When trigonal Te (P3221) (-1.5% uniaxial strain along [1-100]) is calculated with PBE+D3(BJ) (remark: without LO-TO splitting), the highest optical phonon frequency at Γ is 127 cm^-1. In the lab, unstrained Te (P3121) shows a highest zone-centre phonon of 141.2 cm⁻¹ (powder, Raman).